Simulation summary

Experimentally, SnSSe (alloy, P-3m1) has a band gap of 1.59 eV (nanostructure, diffuse reflectance).
Task: estimate the PBE0 result for SnSSe (Cc) (+0.8% uniaxial deformation along [010]).
Answer: computed energy gap 3.23 eV